Simulation summary

PET-OMat-S (machine-learned potential) run on Pd4Mn4Ge (space group No. 139) (remark: not the ground state; without LO-TO splitting) finished: highest Γ-point phonon frequency = 242 cm-1
r²SCAN run on orthorhombic ZnSiN2 (space group Pna21), -1% biaxial strain in the (001) plane finished: energy relative to the unstrained structure = 3.149 meV per atom, average in-plane stress (σxx + σyy)/2 (tensile > 0) = -4.991 GPa
MACE-MPA-0 (machine-learned potential) run on BaSrMgSb2 (space group Cmc21) finished: GH = 17.11 GPa, modulus of elasticity (Hill average) = 42.32 GPa, ν_VRH = 0.237, longitudinal sound speed in the polycrystalline material = 3.297 km s⁻¹, S-wave velocity of the polycrystalline material = 1.936 km s⁻¹, ΘD (elastic) = 193.8 K
GGA-PBEsol run on CdCu2GeSe3Te (space group No. 8) finished: heat of formation = -0.26 eV/atom
LDA run on 2H-WS2 (space group P63/mmc), +2.25% uniaxial strain along [11-20] finished: computed band-gap energy = 0.80 eV [observed: WS2 (layered van der Waals crystal, P63/mmc): band gap 1.4 eV (300 K, ionic liquid-gated ambipolar transistor transfer curves)]
GGA-PBEsol run on Al2Y (space group No. 194) finished: ρph(300 K) in the ab plane = 31.77 micro-ohm cm, phonon-limited electrical resistivity ρc at room temperature = 24.33 micro-ohm cm, EPC constant λ = 0.361, mean free path of electrons at room temperature = 6.005 nm
RS-DDH run on ordered RbBr0.5I0.5 (space group No. 166) finished: computed minimum direct energy gap = 6.244 eV
HSE run on RuRb4O4 (space group No. 12) finished: computed band-gap energy = 1.95 eV
WC+SOC run on Y3Sb2Se (space group P-3m1) finished: electronic density of states near the Fermi level (within about 0.2 eV) = 0.312 states/eV per atom
HSE run on Sb2Al3As5 (space group No. 119), pressurized to 3 GPa finished: computed band-gap energy = 0.00 eV
GGA-PBEsol run on YSmO2Br2 (space group No. 74) finished: volume per atom = 20.4 Å³ per atom
r²SCAN run on Au3Zr (space group No. 194) finished: computed band-gap energy = 0.00 eV
MGGAC run on Mg4SiGeO8 (space group No. 216) finished: hole effective mass (harmonic mean over directions) = 2.167 m_e
GGA-PBEsol run on CsO3 (space group P21) (remark: doubtful: it relaxed to a cell whose proportions differ from the given one's by over 8%) finished: softest optical mode frequency at q = 0 (negative if unstable) = 44.04 cm-1
PET-MAD-S 1.6 (machine-learned potential) run on Sn4SSe2Te (space group No. 160) (remark: without LO-TO splitting) finished: highest Γ-point phonon frequency = 204 cm-1
r2SCAN+D3(BJ) run on TaBS (space group No. 166) (remark: without LO-TO splitting) finished: highest Γ-point phonon frequency = 709 cm-1
LDA run on AuMg3Ca2 (space group No. 166) (remark: doubtful) finished: electronic density of states near the Fermi level (within about 0.2 eV) = 0.688 states/eV per atom
MVS run on CuPd2Mg (space group No. 225) finished: electronic density of states near the Fermi level (within about 0.2 eV) = 0.169 states/eV per atom, mean carrier speed at the Fermi energy = 10.29 10⁵ m/s
HSE03 run on GaIn3Sc3N7 (space group No. 160), (0001) in-plane biaxial strain of +1%, no out-of-plane cell relaxation finished: computed minimum direct energy gap = 1.848 eV
HSE run on Cd2Be3STe4 (space group No. 8) finished: average distance between each Be atom and its closest neighbour = 2.290 Å, average distance between each Cd atom and its closest neighbour = 2.676 Å
SCAN+rVV10 run on CuSc2Mg (space group No. 123) finished: computed band-gap energy = 0.00 eV
r²SCAN run on PbBaSr2S4 (space group No. 10) finished: hole effective mass (harmonic mean over directions) = 0.807 m_e
LDA run on CoTiSb (space group No. 129) finished: volume per atom = 15.6 Å³ per atom
r2SCAN0 run on Al3GaB2Sb6 (space group No. 156) finished: computed band-gap energy = 0.87 eV
PBEsol+DMFT run on Ru3MnSc2Si4 (space group No. 21) finished: largest screened d-shell local moment in the paramagnetic phase = 2.543 μB, largest instantaneous d-shell magnetic moment = 2.945 μB
GGA-PBEsol run on CdAg2GeSe3Te (space group No. 8) finished: softest optical mode frequency at q = 0 (negative if unstable) = 25.38 cm-1
GGA-PBEsol run on AlGa4P4As (space group No. 44), (010) in-plane biaxial strain of +1.6%, no out-of-plane cell relaxation (remark: doubtful) finished: direction-averaged optical dielectric constant = 10.90, isotropically averaged refractive index n(λ → ∞) = 3.301
PET-MAD-S 1.6 (machine-learned potential) run on Ga3Ru2Y (space group No. 191) finished: heat of formation = -0.56 eV/atom
r²SCAN run on PdPtAgGa (space group I4/mmm), +2% biaxial strain in the (001) plane, other dimensions held finished: softest optical mode frequency at q = 0 (negative if unstable) = 70.38 cm-1
SevenNet-0 (machine-learned potential) run on InLaO3 (space group No. 194) finished: volume per atom = 16.1 Å³ per atom [observed: InLaO3 (Pnma): volume 13.97 Å³/atom (295 K, diffraction)]
GGA-PBEsol run on Zn2CdMgTe4 (space group No. 160) finished: softest optical mode frequency at q = 0 (negative if unstable) = 24.46 cm-1
LDA run on InNi5 (space group No. 65) finished: electronic density of states near the Fermi level (within about 0.2 eV) = 1.507 states/eV per atom, spin polarization ratio near the Fermi energy = -38.53 %, maximum spin magnetic moment on a single atom = 0.246 μB